Computed values

AlB2-type TiB2 (space group P6/mmm)
functional: MACE-MPA-0 (machine-learned potential)
ΔH_f: -1.06 eV per atom
experimental value: formation enthalpy = -323.8 kJ/mol, or -1.119 eV/atom (298 K)

AlCuRhTi (space group P4mm, No. 99)
functional: PBEsol
V/N: 13.6 A^3/atom

B2 RuAl (space group Pm-3m)
functional: PET-MAD-S 1.6 (machine-learned potential)
V/N: 13.2 A^3/atom
experimental value: volume = 13.39 Å³/atom (diffraction)

Nb2Ta (space group Fd-3m, No. 227)
functional: PBEsol
N(E) within ~0.2 eV of E_F: 0.725 states/eV per atom
VRH shear modulus G: 62.60 GPa
polycrystalline Young's modulus (Hill): 169.5 GPa
elastic constant C11: 284.9 GPa
elastic constant C12: 148.3 GPa
elastic constant C44: 59.04 GPa

KLiSe (space group P4/nmm)
functional: PBEsol
remark: without LO-TO splitting
top zone-centre optical mode: 375 cm^-1

zincblende boron phosphide (space group F-43m, No. 216), under 20 GPa
functional: PBEsol
electron effective mass: 0.31 m_e
experimental value: BP (zincblende, F-43m) at ambient pressure: electron mass = 0.67 m_e (300 K)

ordered Mg0.5Zn0.5O (space group P-6m2, No. 187), uniaxially strained by -1% along [1-100]
functional: rigid-ion Morse (force field)
remark: without LO-TO splitting
top zone-centre optical mode: 632 cm^-1

Al2B6Ta (space group R-3m, No. 166)
functional: PBE
ΔH_f: -0.22 eV per atom

AsBGaN (space group P-6m2, No. 187), under biaxial strain of -1% in the (0001) plane
functional: PBE+D3(BJ)
B_0: 82 GPa

ordered Hf0.5Zr0.25Ti0.25N (space group I-4m2, No. 119)
functional: r2SCAN
frequency of the lowest Γ-point optical mode (negative values denote imaginary frequencies): 111.2 cm^-1

LaOCl (space group P4/nmm), at 1.5 GPa
functional: HSE06@PBE
calculated energy band gap: 6.08 eV

Ti2Ga (space group P63/mmc), -4.5% biaxial strain in the (0001) plane, other dimensions held
functional: MACE-MPA-0 (machine-learned potential)
E_strain: 84.74 meV per atom
average in-plane stress (σ_xx + σ_yy)/2 (tensile > 0): -20.76 GPa

AsBrCa2 (space group R-3m, No. 166)
functional: PBEsol
remark: without LO-TO splitting
top zone-centre optical mode: 235 cm^-1

rocksalt lanthanum phosphide, under 4 GPa
functional: r2SCAN
remark: without LO-TO splitting
top zone-centre optical mode: 172 cm^-1

AlB2-type niobium diboride, uniaxially strained by -0.5% along [0001]
functional: MACE-MPA-0 (machine-learned potential)
remark: without LO-TO splitting
top zone-centre optical mode: 753 cm^-1

aluminum antimonide, uniaxially strained by +3% along [001], zero transverse strain
functional: GW (G0W0 from PBE)
calculated energy band gap: 1.62 eV
experimental value: unstrained AlSb (F-43m): band gap = 1.68 eV (27 K)